First-principles data

| crystal | symmetry | system | functional | calculated band gap [eV] | expt. |
|---|---|---|---|---|---|
| GaAl₃O₆ | R3̄, #148 | +2% biaxial strain in the (0001) plane, other dimensions held | HSE06@PBE | 6.09 | GaAl3O6 (alloy, R-3c): band gap = 7.88 eV (film, XPS energy-loss onset) |
| Zn₅CdO₆ | Cm, #8 | -1.2% biaxial strain in the (100) plane | DFT (LDA) | 0.33 | - |
| TiZrBa₂O₆ | P4/mmm, #123 | started as P4mm | DFT-PBE | 1.87 | TiZrBa2O6 (alloy, Pm-3m): band gap = 3.3 eV (diffuse reflectance) |
| AgCu2Au | P3m1 | +2.4% biaxial strain in the (10-10) plane, other dimensions held | DFT-r2SCAN | 0.00 | - |